orthorhombic Zr2VRu3Si3 (space group Amm2) / BLYP (remark: doubtful: it includes the strain energy of another functional's geometry) / formation energy per atom -0.59 eV per atom
orthorhombic BaPbO2 (space group Pma2), uniaxial ε_[100] = +3%, ε⊥ = 0 / rev-vdW-DF2 (remark: doubtful) / strain energy Es 5.260 meV atom⁻¹
CoO (space group I-4m2) / PBE / lattice parameter a 3.205 Å / cell parameter along the c axis 4.404 Å / density ρ 5.500 g cm⁻³ / mean nearest-neighbour distance 1.944 Å; vs measured: CoO (cubic, Fm-3m): density = 6.45 g/cm³ (298 K)
ilmenite-type MnSnO3 (space group R-3) / r²SCAN (remark: doubtful) / computed VBM–CBM gap 0.96 eV
TiNi (space group P4/nmm) / PBEsol / N(E) within ~0.2 eV of EF 1.170 states/eV per atom
layered LiNbO2, (0001) plane strained biaxially by +1%, remaining dimensions unchanged / PBE / lowest zone-centre optic mode frequency (negative when imaginary) 62.05 cm-1 / one-third of the trace of the high-frequency dielectric tensor 8.760 / n∞ (orientational average) 2.960
rhombohedral MgZn6O7 (space group R3m) / PBEsol+D3(BJ) / electron band mass 0.17 m_0
hexagonal Ca3Co13B2 (space group P6/mmm) / PBE / formation energy per atom -0.03 eV per atom
hexagonal YMnO3 (space group P63/mmc), at the lattice parameters of ScMnO3 / PBEsol / N(E) within ~0.2 eV of EF 0.132 states/eV per atom / spin polarization near EF -30.92 % / maximum local spin moment 3.364 Bohr magnetons; vs measured: unstrained YMnO3 (hexagonal, P63cm): ordered moment = 2.9 μB (for Mn, 30 K, neutron powder diffraction)
hexagonal MoTe2, -2% isotropic strain within the (0001) plane / LDA (remark: without LO-TO splitting) / maximum zone-center phonon frequency (no LO-TO splitting) 295 cm-1; vs measured: unstrained MoTe2 (P63/mmc): highest zone-centre phonon = 290 cm⁻¹ (micro-Raman)
monoclinic Li2Hf2MnF14 (space group C2/m) / PBE+U / mean atomic volume 13.6 A^3/atom
hexagonal Na2SeO (space group P63mc) / PBE / mean atomic volume 19.7 A^3/atom
monoclinic PdSeS (space group P21/c), -0.8% isotropic strain within the (010) plane / PBEsol / lattice parameter a 5.624 Å / b-axis length 7.805 Å / cell parameter along the c axis 5.531 Å / density ρ 5.949 g cm⁻³ / mean nearest-neighbour distance 2.273 Å / minimum distance from Pd to its nearest neighbors 2.323 Å
monoclinic Pt4S3Se4Te (space group Pm) / GLLB-SC / computed minimum vertical band gap 0.543 eV
fluorite CdF2 (space group Fm-3m) / PBE (remark: without LO-TO splitting) / maximum zone-center phonon frequency (no LO-TO splitting) 287 cm-1; vs measured: highest zone-centre phonon = 315 cm⁻¹ (300 K, Raman scattering)
YAl2Si2 (space group P-3m1) / PBE / mean atomic volume 20.2 A^3/atom; vs measured: volume = 20.06 Å³/atom (diffraction)
orthorhombic BaGe (space group Cmcm) / PET-OMat-S (machine-learned potential) (remark: without LO-TO splitting) / maximum zone-center phonon frequency (no LO-TO splitting) 179 cm-1
GeSiO4 (space group Cc), -1% biaxial strain in the (100) plane / BLYP / electron band mass 0.53 m_0
tetragonal AgAl3 (space group P4/mmm), -2% isotropic strain within the (001) plane / EAM (force field) / lowest zone-centre optic mode frequency (negative when imaginary) 94.70 cm-1
K2WCl6 (space group Fm-3m) / LDA / density ρ 3.784 g cm⁻³ / mean nearest-neighbour distance 2.560 Å / lattice parameter a 9.410 Å / ⟨dNN⟩ (W site, 6-fold coordination) 2.341 Å; vs measured: a = 9.88 Å (K2PtCl6 type)
monoclinic HfZr2TiO8 (space group P2), 1.5 GPa / PBEsol / lattice parameter a 5.551 Å / b-axis length 5.560 Å / cell parameter along the c axis 5.851 Å / density ρ 5.595 g cm⁻³ / mean nearest-neighbour distance 1.997 Å / minimum distance from O to its nearest neighbors 1.947 Å
Ta3AlC2 MAX phase, (0001) plane strained biaxially by -2.25%, remaining dimensions unchanged / PBE / mean nearest-neighbour distance 2.282 Å / minimum distance from Ta to its nearest neighbors 2.168 Å / longest Ta–X distance (X = first-shell neighbor) 2.194 Å
orthorhombic NaO4Cl (space group Cmcm) / PBE0@PBE / computed VBM–CBM gap 8.48 eV
orthorhombic CdMnZnS3 (space group Imm2), -0.75% isotropic strain within the (001) plane / PBEsol / longest Zn–X distance (X = first-shell neighbor) 2.334 Å / lattice strain Δd/d0 of the (001) planes 0.991 %
Ag2SeP (space group R-3m) / PBE / mean atomic volume 19.3 A^3/atom
MoSe2, sheet / PBE / E_vac − E_VBM 5.29 eV
tetragonal Ba2HfSi2O8 (space group P4bm) / PBE / density ρ 5.178 g cm⁻³ / mean nearest-neighbour distance 1.836 Å / lattice parameter a 8.811 Å / cell parameter along the c axis 5.265 Å / mean distance between the Hf site and its first-shell neighbors 1.875 Å
trigonal ordered HgS0.5Te0.5 (space group P3m1) / LDA / mean atomic volume 28.9 A^3/atom
orthorhombic IrPtCu9Al (space group Imm2), -4.5% isotropic strain within the (001) plane / LDA / lattice parameter a 3.498 Å / b-axis length 6.889 Å / cell parameter along the c axis 11.46 Å / density ρ 11.86 g cm⁻³ / mean nearest-neighbour distance 2.443 Å / minimum distance from Pt to its nearest neighbors 2.494 Å
orthorhombic InGaPAs (space group Pmm2) / MACE-MPA-0 (machine-learned potential) / formation energy per atom -0.29 eV per atom
cubic AgWO3 (space group Pm-3m) / PBEsol / density ρ 9.623 g cm⁻³ / mean nearest-neighbour distance 2.103 Å / lattice parameter a 3.885 Å / ⟨dNN⟩ (Ag site, 12-fold coordination) 2.747 Å
fluorite-type SnO2, at the lattice parameters of ZrO2 / r²SCAN / B0 217 GPa; vs measured: unstrained SnO2 (cassiterite (rutile structure), P42/mnm): bulk modulus = 212.3 GPa (298 K, adiabatic)